1. LuAlTa2N4O2 (space group Fmm2): mBEEF threshold energy for strong absorption (10 per micrometer) 2.223 eV, reflectivity at 589 nm 29.02 %, index of refraction at 589 nm 3.279, k (589 nm) 0.410, index of refraction at 193 nm 1.997, k (193 nm) 1.508
2. TiSi3VC5 (space group P3m1): DFT (PBEsol) D(E) averaged from about 0.2 eV below to about 0.2 eV above E_F 0.346 states/eV per atom
3. Y4P3 (space group R-3m), at 4 GPa: DFT (PBEsol) D(E) averaged from about 0.2 eV below to about 0.2 eV above E_F 0.285 states/eV per atom
4. FePbGe (space group Ima2), in the unit cell of FeSnPb: PBEsol+DMFT max. long-lived d moment (PM state) 1.913 μ_B, max. instantaneous d moment 2.394 μ_B, quasi-particle mass in units of the bare band mass 4.999
5. V2Pd3Pt3 (space group Pmmm), in the unit cell of Nb2Pd3Pt3: DFT (r2SCAN) mean distance to the closest neighbouring atom 2.774 Å, mean V-site bond distance (CN = 12) 2.796 Å
6. Ta2MoPd9 (space group P4/mmm), under biaxial strain of +2.4% in the (001) plane: MVS calculated energy gap 0.0 eV
7. Co4N (space group Pm-3m), -1% uniaxial strain along [001]: SCAN D(E) averaged from about 0.2 eV below to about 0.2 eV above E_F 0.962 states/eV per atom, DOS spin polarization near E_F -77.95 %, max. atomic spin moment m_s 2.048 μ_B [measured: Co4N (Pm-3m): ordered moment 1.43 μB (film, for Co, 300 K, XMCD)]
8. Ge5Si8C (space group R3m): DFT (r2SCAN) cell volume per atom 20 Å^3/atom
9. Sc4PdPt2Ga (space group R-3m), +1.5% uniaxial strain along [0001], other dimensions held: HISS D(E) averaged from about 0.2 eV below to about 0.2 eV above E_F 0.459 states/eV per atom
10. Ti2TaMoNi2 (space group P4mm): EAM (force field) (remark: doubtful: it relaxed to a cell whose proportions differ from the given one's by over 8%) compression modulus 142 GPa
11. RuRh2In3 (space group P4/mmm): DFT (r2SCAN) D(E) averaged from about 0.2 eV below to about 0.2 eV above E_F 0.327 states/eV per atom
12. CsRb3Ir2Sb4 (space group Amm2): hybrid DFT (HSE06) calculated energy gap 0.5 eV
13. HfZrMoN2 (space group Cm): DFT (r2SCAN) mean Mo-site bond distance (CN = 3) 2.158 Å
14. Ni2AuZn (space group P4/mmm): PET-OMat-S (machine-learned potential) min. optical phonon freq. at Γ (imag. as negative) 102.4 cm^-1
15. Co2Al3 (space group I4/mmm): PET-OMat-S (machine-learned potential) elastic stiffness coefficient c44 122.5 GPa, Poisson's ratio (Voigt–Reuss–Hill average) 0.297, longitudinal sound velocity v_l (polycrystalline) 6.649 km s⁻¹, polycrystalline transverse sound velocity 3.572 km s⁻¹, Debye temperature (elastic) 512.6 K
16. Cu2CdSnSe4 (space group Pmm2): PET-OMat-S (machine-learned potential) compression modulus 52 GPa
17. Hf2VPb (space group P4/mmm): DFT (PBEsol) (remark: without LO-TO splitting) highest Γ-point phonon frequency 201 cm^-1
18. MgZrPt4Ga2 (space group Amm2), under biaxial strain of +2% in the (001) plane: DFT (r2SCAN) unit-cell parameter a 7.331 Å, unit-cell edge length b 3.480 Å, lattice parameter c 10.48 Å, crystallographic density D_x 12.86 g cm⁻³, mean distance to the closest neighbouring atom 2.634 Å, distance from zirconium to the closest atom in its first coordination shell 2.888 Å
19. MoSnS2Te2 (space group P-3m1): DFT (LDA) ΔE_f -0.3 eV per atom
20. CaPbSeO6 (space group P312): SevenNet-l3i5 (machine-learned potential) (remark: without LO-TO splitting) highest Γ-point phonon frequency 606 cm^-1
21. MnGeSe4 (space group P2/m), AFM stacking of FM (010) layers: hybrid DFT (HSE06) net spin moment 0.0 μ_B/atom
22. Ta3Mo2CN4 (space group P3m1): PET-OMat-S (machine-learned potential) (remark: without LO-TO splitting) highest Γ-point phonon frequency 690 cm^-1
23. CaMn2P2 (space group I4/mmm), +1% biaxial strain in the (001) plane, other dimensions held: DFT (PBEsol) strain-induced change in total energy 2.868 meV per atom, mean biaxial stress (tension positive) 3.021 GPa
24. Sc4TiMnNi6 (space group P-3m1): BEEF-vdW D(E) averaged from about 0.4 eV below to about 0.4 eV above E_F 0.920 states/eV per atom, DOS spin polarization near E_F -8.42 %, max. atomic spin moment m_s 2.998 μ_B